Calculated properties

We ran AM05 on ordered Ga0.5Al0.5BSb2 (space group Cm) and found that its computed smallest direct gap is 0.264 eV.

We ran PET-OMAD-S (machine-learned potential) on Mg2Y2Ag3Au (space group I4mm) and found that its bulk modulus is 68 GPa.

When SrCaMgN6C6O6 (space group R3) is calculated with DFT (r2SCAN), the density is 3.096 g/cm³, the mean distance to the nearest neighbour is 1.471 Å, the lattice constant a is 6.734 Å, the lattice constant c is 16.55 Å, the mean distance from Ca to its 9 nearest neighbours is 2.669 Å and the mean distance from Sr to its 9 nearest neighbours is 2.710 Å.

We ran DFT (PBEsol) on Sn2GeSi (space group Fmm2) (-1% biaxial strain in the (100) plane) and found that its density of states within about 0.2 eV of the Fermi level is 0.120 states/eV per atom, its energy relative to the unstrained cell is 1.318 meV/atom and its mean in-plane stress, positive in tension is -0.740 GPa.

We ran HISS+SOC on PdAu2Sn4 (space group R-3m) (+3% uniaxial strain along [0001]) and found that its volume is 22.8 Å³/atom.

When Rh3AuZn2 (space group P4/mmm) is calculated with HISS, the volume is 14.1 Å³/atom.

When L12 Au3Cu (under +1.2% shear between [110] and [001]) is calculated with DFT (PBEsol), the energy relative to the unstrained cell is 0.029 meV/atom and the shear stress is 0.284 GPa.

We ran BLYP on AgPt5 (space group C2/m) and found that its volume is 17.0 Å³/atom.

We ran DFT (r2SCAN) on chalcopyrite-type zinc germanium diphosphide (biaxially strained by +3.6% in the (001) plane, cell otherwise fixed) and found that its energy relative to the unstrained cell is 28.04 meV/atom and its mean in-plane stress, positive in tension is 5.866 GPa.

When CaMgGa3 (space group I-4m2) is calculated with DFT (r2SCAN), the density of states within about 0.2 eV of the Fermi level is 0.217 states/eV per atom.

When WRhNi4 (space group F-43m) is calculated with mBEEF, the formation energy is -0.05 eV/atom.

When 27R-carborundum (ε_[1-100] = +3%, uniaxial) is calculated with DFT (r2SCAN), the volume is 10.6 Å³/atom. As measured, unstrained SiC (27-layer polytype, R3m) has a volume of 10.34 Å³/atom (diffraction).

When Re3S5Te (space group Cm) is calculated with optB86b-vdW (remark: doubtful: it includes the strain energy of another functional's geometry), the formation energy is -0.36 eV/atom.

When ScAgTe2 (space group P-3m1) is calculated with DFT (PBEsol), the lowest optical phonon at the zone centre (negative if imaginary) is 68.47 cm⁻¹.

When Sc4MgAg (space group P4/mmm) is calculated with DFT (r2SCAN), the formation energy is -0.08 eV/atom.

We ran rVV10 on HfSn4Se9Te (space group P3m1) (on the lattice of HfPt4Se9Te) and found that its lowest optical phonon at the zone centre (negative if imaginary) is 21.50 cm⁻¹.